Compound	Space group	Functional	Remark	Result	measured
orthorhombic lithium tetrahydroborate	P212121, No. 19	r²SCAN	-	volume 8.4 Å³ per atom	-
cubic HfTaRu2	Fm-3m, No. 225	r²SCAN	-	energy of formation -0.59 eV per atom	-
monoclinic NaPb2SbTe4	P2/m, No. 10	r²SCAN+rVV10	-	net moment 0.00 μB per atom	-
orthorhombic Ba3GeBr2	Immm, No. 71	HSE	-	calculated band gap 0.19 eV	-
Li4Cd5V8O27	P3	r²SCAN	-	energy of formation -2.16 eV per atom	-
hexagonal LuCd2	P6/mmm, No. 191	r²SCAN	-	energy of formation -0.29 eV per atom	-
orthorhombic NaAlTe2	Pna21, No. 33	DD-RSH-CAM with spin-orbit coupling	-	calculated excess of the least direct gap over the band gap by DD-RSH-CAM 0.00 eV	-
BaPoO3	R3c	HSE	-	volume 17.7 Å³ per atom	-
hexagonal CaGaGe	P63/mmc, No. 194	r²SCAN	-	volume 22.1 Å³ per atom	volume = 22.31 Å³/atom (diffraction)
hexagonal ScWC2	P63/mmc, No. 194	linear response in PBEsol	-	electron-phonon coupling λ 2.10	-
CsLaS2	R-3m	r²SCAN	-	electronic permittivity 4.44	-
B2 ScAg	Pm-3m	r²SCAN+rVV10	-	energy of formation -0.26 eV per atom	formation enthalpy = -52.5 kJ/mol, or -0.272 eV/atom
monoclinic La4CuTe8	Pm, No. 6	r²SCAN+rVV10	-	volume 32.5 Å³ per atom	-
monoclinic Br5Cl	C2, No. 5	HSE	-	calculated band gap 2.10 eV	-
cubic silicon dicarbodiimide	Pn-3m, No. 224	r²SCAN+D4	-	net moment 0.00 μB per atom	-
orthorhombic Mg2SiTe4	Pnma, No. 62	r²SCAN	-	electronic permittivity 7.35; lowest optical vibration at Γ 31 cm⁻¹; highest vibration at Γ, with the longitudinal shift 389 cm⁻¹	-
2H-gallium antimonide	-	DD-RSH-CAM with spin-orbit coupling	-	calculated band gap 0.59 eV	GaSb (P63mc): band gap = 0.84 eV (nanostructure, monochromated valence EELS onset)
orthorhombic NaSc(SeO3)2	Pnma, No. 62	HSE06, on the structure from r²SCAN, of the electrons alone, at long wavelengths	-	birefringence in HSE06 0.111; refractive index in HSE06 1.761	-
rhombohedral SnSiO3	R-3, No. 148	HSE	-	net moment 0.00 μB per atom	-
hafnium tin carbide MAX phase	-	r²SCAN+rVV10, for the best-conducting or the mean polarisation	above a zero of ε1 at 1.67 eV that is too damped to count	energy of the lowest plasmon for the best-conducting or the mean polarisation 18.24 eV	-
rhombohedral RbLaSe2	R-3m, No. 166	r²SCAN	-	electronic permittivity by r2SCAN 4.77	-
KBiZr2O6	R3	r²SCAN	-	volume 14.4 Å³ per atom	-
tetragonal CsAgMoO4	I-4, No. 82	HSE	-	calculated band gap 4.03 eV	-
monoclinic ZnGe2P2Se2	Pm, No. 6	optB86b-vdW	-	net moment 0.00 μB per atom	-